First-principles data

When C14 Laves phase TaFe2 is calculated with RPBE, the enthalpy of formation is -0.19 eV atom⁻¹. In the lab, it shows a formation enthalpy of -57.8 kJ/mol.
We ran HSE06 on EuF3 in Pnma and found that its enthalpy of formation is -3.87 eV atom⁻¹. In experiments on EuF3 (Pnma), the formation enthalpy is -1584 kJ/mol.
We ran PBE on mixed-valence perovskite CsAuCl3 and found that its enthalpy of formation is -1.10 eV atom⁻¹.
We ran optB88-vdW on apatite Ca5(PO4)3F and found that its enthalpy of formation is -3.23 eV atom⁻¹. Measurements on it find a formation enthalpy of -13744 kJ/mol for Ca10(PO4)6F2 (apatite, 298.15 K).
When BaCuSeF in P4/nmm is calculated with r2SCAN+rVV10, the enthalpy of formation is -2.28 eV atom⁻¹.
When ZrSeS in P3m1 is calculated with r2SCAN0, the enthalpy of formation is -1.80 eV atom⁻¹.
When TmNi2B2C in I4/mmm is calculated with r2SCANh, the enthalpy of formation is -0.57 eV atom⁻¹.
We ran revPBE on cubic perovskite CsSnCl3 and found that its enthalpy of formation is -1.43 eV atom⁻¹.
We ran r2SCAN+D4 on K3Cr2P3S12 in P21/c and found that its enthalpy of formation is -0.90 eV atom⁻¹.
When anatase TiO2 is calculated with PBEsol, the enthalpy of formation is -3.13 eV atom⁻¹. When it is measured, the formation enthalpy is -912.5 kJ/mol (anatase, 298 K).
We ran LDA on fangite (Tl3AsS4) and found that its enthalpy of formation is -0.25 eV atom⁻¹.
We ran revPBE on cubic InAs in F-43m and found that its enthalpy of formation is -0.23 eV atom⁻¹. Experiment gives it a formation enthalpy of -58.6 kJ/mol (298 K).
We ran LDA on perovskite KCoF3 and found that its enthalpy of formation is -2.32 eV atom⁻¹.
When La5Ge3 in P63/mcm is calculated with revTPSS, the enthalpy of formation is -0.76 eV atom⁻¹.
We ran r2SCAN on alpha-CaB4O7 and found that its enthalpy of formation is -2.79 eV atom⁻¹. When it is measured, the formation enthalpy is -798.3 kcal/mol (298 K, crystalline).
We ran B3LYP on La3Si2 in P4/mbm and found that its enthalpy of formation is -0.64 eV atom⁻¹.
When orthorhombic CsPbBr3 in Pnma is calculated with BLYP, the enthalpy of formation is -1.40 eV atom⁻¹.
We ran BEEF-vdW on α-VIr in Cmmm and found that its enthalpy of formation is -0.52 eV atom⁻¹.
We ran BLYP on Co2FeSi in Fm-3m and found that its enthalpy of formation is -0.18 eV atom⁻¹. Measurements on Co2FeSi (Fm-3m) find a formation enthalpy of -154 kJ/mol (powder, 298 K, high-temperature direct synthesis calorimetry).
When senarmontite (Sb2O3) is calculated with PBE+D3, the enthalpy of formation is -1.31 eV atom⁻¹. In experiments on it, the formation enthalpy is -1409.2 kJ/mol for Sb4O6 (cubic, 298 K).
When Ca4GdO(BO3)3 in Cm is calculated with B3LYP, the enthalpy of formation is -3.27 eV atom⁻¹.
When tetragonal GdC2 is calculated with r2SCAN+rVV10, the enthalpy of formation is -0.33 eV atom⁻¹. Experimentally, it has a formation enthalpy of -25 kcal/mol (298 K).
We ran RPBE on perovskite HoCoO3 and found that its enthalpy of formation is -2.11 eV atom⁻¹.
When TiBe12 in I4/mmm is calculated with PBE+D3, the enthalpy of formation is -0.15 eV atom⁻¹.
When B2 ScIr in Pm-3m is calculated with vdW-DF3-opt2, the enthalpy of formation is -1.06 eV atom⁻¹. Measurements on it find a formation enthalpy of -180 kJ/mol (give or take 0.031, by direct synthesis calorimetry).
When Tl2S in R3 is calculated with OFR2, the enthalpy of formation is -0.38 eV atom⁻¹. Measurements on Tl2S (anti-CdI2 type) find a formation enthalpy of -97 kJ/mol.
When L21 Rh2CuSn is calculated with LDA, the enthalpy of formation is -0.34 eV atom⁻¹.
When Cs2HgCl4 in Pnma is calculated with r2SCAN, corrected for spin-orbit coupling, the enthalpy of formation is -1.68 eV atom⁻¹.
When corundum-type Co4Nb2O9 is calculated with B3LYP, the enthalpy of formation is -2.18 eV atom⁻¹.
When spinel CdFe2O4 is calculated with PBE, the enthalpy of formation is -1.14 eV atom⁻¹. Experiment gives it a formation enthalpy of -1069.8 kJ/mol.
We ran BLYP on CdI2-type SnSe2 (remark: it relaxed far from the starting structure) and found that its enthalpy of formation is -0.25 eV atom⁻¹. In experiments on it, the formation enthalpy is -121.34 kJ/mol, or -0.41919 eV/atom.
We ran HSE06 on L12 PdAu3 in Pm-3m and found that its enthalpy of formation is -0.09 eV atom⁻¹. As measured, PdAu3 (alloy, Fm-3m) has a formation enthalpy of -32 kJ/mol (298 K, direct reaction calorimetry).